Simulation summary

| compound | symmetry | system | functional | result | measured |
|---|---|---|---|---|---|
| Ag8TiS6 | Pna21 | - | r2SCAN+rVV10 | surface sulfur vacancy formation energy 1.20 eV | - |
| monoclinic Ba2 Nb4 O18 Ti3 | P2₁/c | - | HSE | theoretical lowest direct bandgap 4.48 eV; theoretical band gap with SOC 4.39 eV; volumetric mass density 5.22 g cm⁻³; E_compound − E_competing phases 4 meV atom⁻¹ | - |
| scheelite-type CaMoO4 | I41/a | neutral O vacancy, O-rich | r²SCAN | formation energy 5.4 eV | - |
| Rb3InBi2 | Ibam | (141) surface | r2SCAN+rVV10 | specific surface energy 0.3 J/m² | - |
| α-Tl | - | (101̄0) surface plane | r2SCAN+rVV10 | work function Φ 3.7 eV | Tl (P63/mmc): work function = 3.84 eV (contact potential difference) |
| Ca7AuNb8F48 | P-1 | - | r²SCAN | cell volume per atom 18 Å3/atom | - |
| ErIrP | Pnma | (101) surface | r²SCAN | specific surface energy 1.2 J/m² | - |
| tetragonal Mn1 Pt2 Sc1 | P4/mmm | - | r²SCAN | ΔHf -1.1 eV atom⁻¹ | - |
| monoclinic Ca8 Mo15 O32 Sb1 | C2 | - | r2SCAN+U | net spin moment 0.1 μ_B/atom | - |
| orthorhombic Mo1 Se1 Te1 | Pnma | - | r2SCAN+rVV10 | volumetric mass density 7.13 g cm⁻³; E_compound − E_competing phases 15 meV atom⁻¹; atomisation energy per atom 4.25 eV atom⁻¹ | - |
| Cu4TeSe5 | Pmmn | neutral Cu vacancy | r²SCAN | change in total supercell magnetisation on introducing a vacancy 0.00 Bohr magnetons | - |
| monoclinic B7 F56 In1 Sn16 | Cm | (001) surface plane | r2SCAN+rVV10 | specific surface energy 0.2 J/m² | - |
| CdIn4P4S | R3m | - | r2SCAN+rVV10 | net spin moment 0.0 μ_B/atom | - |
| Ti₃GaC₂ MAX phase | - | - | GGA-PBEsol | Wulff-shape surface energy Σγ_hkl A_hkl/ΣA_hkl 2.35 J/m²; percentage of total facet area from the dominant form in the equilibrium morphology 40 %; flatness of the equilibrium crystal habit 1; particle elongation (Gibbs–Wulff construction) 1.05; Wulff crystal sphericity 0.91; formation energy E_f of 5 nm NPs -0.644 eV atom⁻¹ | - |
| MgHgZn2S4 | I-42m | - | HSE | ΔHf -0.9 eV atom⁻¹ | - |
| rhombohedral ordered CdTe₀.₂Se₀.₈ | R3m | - | HSE | theoretical band-gap energy 0.8 eV | CdTe0.2Se0.8 (alloy, P63mc): band gap = 1.56 eV (film, optical absorption) |